Calculations on CdV₂Se₄ (Fd-3m) with GGA-PBEsol yield a net magnetic moment of 0.57 μB per atom.
Calculations on Cu2InScO4 (P2/m) with GGA-PBEsol yield a bulk modulus of 139 GPa.
Calculations on CaTaO₃ (Pm-3m) with MACE-MPA-0 (machine-learned potential) yield a volume of 13.0 Å³ per atom.
With DFT-LDA, we obtain for a 2D sheet of ordered In₀.₅Ga₀.₅S (+2% biaxial strain in its plane) (remark: doubtful) an ionization potential of 6.17 eV.
With GGA-PBE, we obtain for Y₂ScInN₄ (R3m) (-4.5% biaxial strain in the (0001) plane) a theoretical band gap of 0.40 eV.
With GGA-PBEsol, we obtain for Sr₂FeVO₆ (P4/mmm) (remark: doubtful) a lattice constant c of 7.619 Å.
Calculations on SrSbSe₂F (P4/nmm) (+1.2% biaxial strain in the (001) plane) with r2SCAN+D3(BJ) yield a volume of 24.1 Å³ per atom.
Calculations on CeRu₂Si₂ (I4/mmm) (-2% uniaxial strain along [100]) with GGA-PBEsol yield a density of states within about 0.2 eV of the Fermi level of 1.131 states/eV per atom, a spin polarisation near the Fermi level of 12.63 %, a largest spin moment on one atom of 0.130 μB, an energy relative to the unstrained cell of 3.190 meV/atom and a uniaxial stress, positive in tension of -2.917 GPa.
Calculations on a 2D sheet of ordered Hf₀.₅Ti₀.₅Se₂ with GGA-PBEsol (remark: doubtful) yield a density of states within about 0.2 eV of the Fermi level of 0.180 states/eV per atom.
Calculations on CdZnSe2 (P3m1) (+0.5% uniaxial strain along [0001]) with GGA-PBEsol yield a lattice constant a of 4.119 Å, a lattice constant c of 6.872 Å, a density of 5.521 g/cm³, a mean distance to the nearest neighbour of 2.495 Å, a shortest distance from Se to its first shell of neighbours of 2.443 Å and a longest distance from Se to its first shell of neighbours of 2.629 Å.
Calculations on a 2D sheet of SnSb₂Te₄ (+3% biaxial strain in its plane) with DFT-LDA yield an electron affinity of 4.89 eV.
Calculations on TaNbS₅ (Pm) with rSCAN yield a density of states within about 0.2 eV of the Fermi level of 0.545 states/eV per atom.
Calculations on ordered AgIn₀.₅Al₁.₅ (Fmm2) with DFT-LDA yield a density of states within about 0.2 eV of the Fermi level of 0.378 states/eV per atom.
Experimentally, Na2GeO3 (Cmc21) at ambient pressure has a volume of 13.78 Å³/atom (diffraction). With r2SCAN meta-GGA, we obtain for Na2GeO3 (Cmc21) (at 5 GPa) a volume of 12.8 Å³ per atom.
Experiment gives unstrained Ca2CuO2Cl2 (I4/mmm) a volume of 15.99 Å³/atom (diffraction). With PET-OMAD-S (machine-learned potential), we obtain for Ca₂CuO₂Cl₂ (I4/mmm) (+1.2% biaxial strain in the (001) plane) a volume of 15.7 Å³ per atom.
In experiments on SiO2 (P3221), the shear modulus is 45 GPa (quartz), the Young's modulus is 76 GPa (quartz, single crystal, whisker, tensile along whisker axis), the C11 is 86.74 GPa (α-quartz, 298 K, constant electric field), the C12 is 6.99 GPa (alpha quartz, single crystal) and the C13 is 11.85 GPa (303 K, resonant ultrasound spectroscopy). With GGA-PBEsol, we obtain for α-quartz SiO2 (P3221) a shear modulus (Hill average) of 38.53 GPa, a Young's modulus (Hill average) of 83.40 GPa, an elastic constant C11 of 73.69 GPa, an elastic constant C12 of 8.31 GPa and an elastic constant C13 of 10.64 GPa.
With GGA-PBE, we obtain for ordered Ge₀.₅Si₁.₅C₃ (Cm) (+1% biaxial strain in the (001) plane) a density of states within about 0.2 eV of the Fermi level of 0.158 states/eV per atom, an energy relative to the unstrained cell of 2.107 meV/atom and a mean in-plane stress, positive in tension of 3.740 GPa.
Calculations on ordered AlP₀.₆As₀.₄ (I-4m2) with PET-MAD-S 1.6 (machine-learned potential) yield a lowest optical phonon at the zone centre (negative if imaginary) of 81.31 cm⁻¹.
Calculations on InGaP2 (P3m1) with GGA-PBEsol yield a volume of 22.7 Å³ per atom.
With rev-vdW-DF2, we obtain for Al₂SbCl (P-6m2) a density of states within about 0.2 eV of the Fermi level of 0.268 states/eV per atom.
Calculations on HfW₂MoN₄ (P-3m1) (+3% biaxial strain in the (10-10) plane, other dimensions held) with r2SCAN meta-GGA yield a mean distance to the nearest neighbour of 2.234 Å, a shortest distance from Hf to its first shell of neighbours of 2.316 Å and a longest distance from Hf to its first shell of neighbours of 2.326 Å.
Calculations on PtCo₂Ni (P4/mmm) (on the lattice of FeCo2Ni) with SCAN yield a theoretical band gap of 0.00 eV.
Experiment gives (In0.25Ga0.75)2O3 (alloy) a band gap of 4.55 eV (PLD film). With PBE+D3(BJ), we obtain for InGa3O6 (R3) (-1.2% biaxial strain in the (0001) plane) a theoretical band gap of 2.26 eV.
Calculations on W₂RhCo₅ (Amm2) with PET-OMat-S (machine-learned potential) yield a shear modulus (Hill average) of 136.3 GPa and a Young's modulus (Hill average) of 347.3 GPa.